AgMnO$_2$ in Cmcm by PBEsol => net spin moment 0.99 μB/atom
Mg2C in Fm-3m by r2SCAN+D4 => V/N 13.1 Å³/atom
yttrium monoaluminate in R-3c by PBE => V/N 10.4 Å³/atom; vs experiment: YAlO3 (P63/mmc): volume 12.34 Å³/atom (diffraction)
Hf$_2$TaNbC$_4$ in I4/mmm by PET-OMAD-S (machine-learned potential) => incompressibility 260 GPa
InMnCl$_3$ in R3m by PBEsol (remark: not the ground state) => net spin moment 1.00 μB/atom
La$_2$ScAlO$_6$ in P4/mmm, at 3 GPa by r2SCAN => hole effective mass m$_h$* harmonically averaged over directions 0.756 mₑ
CuSn$_4$AuBi$_4$ in C2, +0.8% biaxial strain in the (001) plane by PBE => DOS near E$_F$ (about ±0.2 eV) 0.525 states/eV per atom, strain energy 0.926 meV per atom, mean in-plane stress (negative in compression) 0.622 GPa
K$_5$AgS$_3$ in P-62m by PBE+D4 => m$_e$* 0.32 mₑ